crystal  space group  system  functional  result  experiment
In2SbAs  P-4m2  -  r2SCAN  energy of formation -0.29 eV/atom  -
elpasolite Rb2NaYbF6  -  -  PBEsol  density 4.71 g/cm³; states at Fermi level 1.17 per eV per atom  -
Th2(Te2O6)(SO4)2  P2_1/c, monoclinic  -  r2SCAN  computed band gap 4.59 eV  -
CsAs4O6F  P1, triclinic  -  rev-vdW-DF2  volume 18.8 Å³/atom  -
K2Zr(PO4)2  P-3m1, trigonal  -  r²SCAN+rVV10  energy of formation -2.83 eV/atom  -
Ni4MnO5  R-3m, rhombohedral  -  r²SCAN+U  net moment 0.00 μB/atom  -
Li2(N3)Cl  P-4m2, tetragonal  -  PBE  computed least direct gap 4.48 eV  -
Rb3NaBe4As4  Cm  -  r²SCAN+rVV10  energy of formation -0.51 eV/atom  -
CoVO4  Imma, orthorhombic  no spin  r²SCAN+U  volume 10.3 Å³/atom  -
MgVO3  R3c, rhombohedral  -  r2SCAN  energy of formation -2.76 eV/atom  -
LuIrBe  P6_3/mmc, hexagonal  -  PBEsol, quasi-harmonic to first order  mean linear thermal expansion at 300 K by PBEsol 8.6 10⁻⁶/K; mean linear thermal expansion from 300 to 1000 K by PBEsol 9.3 10⁻⁶/K; mean Grüneisen parameter at 300 K by PBEsol 1.41; thermal pressure coefficient at 300 K by PBEsol 3.19 MPa/K  -
As2Te3 (diarsenic tritelluride)  Cc, monoclinic  -  rev-vdW-DF2  density 5.95 g/cm³; energy above competing phases 63 meV/atom; states at Fermi level 0.02 per eV per atom  As2Te3 (monoclinic, C2/m): density = 6.25 g/cm³
BaSi2O2N2  P2_1, monoclinic  -  r2SCAN  energy of formation -2.29 eV/atom  -
W2NiBeSi2  Cmcm, orthorhombic  -  r2SCAN  energy of formation -0.34 eV/atom  -
Gd2CuSb2  P6_3/mmc, hexagonal  -  r2SCAN  largest atomic moment 7.13 μB; magnetisation 0.00 T; size of the spin polarisation at Fermi level 0.0 %; lead of parallel spins over the best other order -7 meV per magnetic atom  -
Mn4Ta2O9  Cc, monoclinic  -  r2SCAN  volume 11.5 Å³/atom  -
NaTl2TaS4  Ama2, orthorhombic  -  PBE  net moment 0.00 μB/atom  -
Sr2CrOsO6  P4/mbm, tetragonal  -  r²SCAN+U  density 7.17 g/cm³; energy above competing phases 43 meV/atom; states at Fermi level 0.08 per eV per atom  -
K3TaTe4  I-43m  -  PBE  energy of formation -0.78 eV/atom  -
TlGaF4  P4/mbm, tetragonal  -  PBEsol  energy of formation -2.36 eV/atom  -
Ca2MgZn3  P4132  -  r2SCAN  volume 21.3 Å³/atom  -
IrPSe  Pca2_1, orthorhombic  -  PBE  energy of formation -0.65 eV/atom  -
MgV2N4  R-3m, rhombohedral  -  r²SCAN+rVV10  volume 11.9 Å³/atom  -
Cr2RuO6  P4_2/mnm, tetragonal  -  PBE  density 5.56 g/cm³; energy above competing phases 19 meV/atom; cohesive energy 5.34 eV/atom; states at Fermi level 0.46 per eV per atom  -
double perovskite Ba2YBiO6  Fm-3m, cubic  -  r²SCAN+rVV10  volume 15.8 Å³/atom  volume = 15.73 Å³/atom (diffraction)
TiNbZn  Cm, monoclinic  -  r2SCAN  largest atomic moment 0.72 μB; magnetisation 0.00 T; size of the spin polarisation at Fermi level 0.0 %; lead of parallel spins over the best other order -8.6 meV per magnetic atom  -
Li3LaCrN3  R-3, rhombohedral  -  r2SCAN  net moment 0.00 μB/atom  -
KRuF5  C2/m, monoclinic  -  a study of an altermagnet's splitting in HSE06 (with r²SCAN's k-mesh correction)  mean altermagnetic splitting in HSE06 0.006 eV  -
Ti3Nb4Sn  Im-3m, cubic  -  PBE  net moment 0.00 μB/atom  -
CaIr4Zn2Ge2  Immm  -  r2SCAN  bulk modulus 176 GPa  -
TlPdF3  Pm-3m  -  HSE06  largest atomic moment 1.38 μB; magnetisation 0.00 T  -
Na3VO4 (trisodium orthovanadate)  Pmn2_1, orthorhombic  -  r2SCAN  computed band gap once filled with Li 0.53 eV  -